SnSi$_2$Ge$_3$ [P3m1], -0.5% axial strain in the [0001] direction by SevenNet-l3i5 (machine-learned potential) (remark: without LO-TO splitting) → top zone-centre optical mode 333 1/cm
potassium tetrafluoropalladate(II) (K$_2$PdF$_4$) [I4/mmm] by PBEsol → volume per atom 16.9 A^3/atom
HfTiRu$_2$O$_8$ [P2/m], +1.2% axial strain in the [100] direction by PBE → E$_{strained}$ − E$_{unstrained}$ 0.563 meV/atom, longitudinal stress in uniaxial tension (+) or compression (−) 1.375 GPa
rhombohedral germanium monotelluride, (0001) in-plane biaxial strain of -2% by PBE → volume per atom 28.2 A^3/atom; vs experiment: unstrained GeTe (Fm-3m): volume 27.27 Å³/atom (diffraction)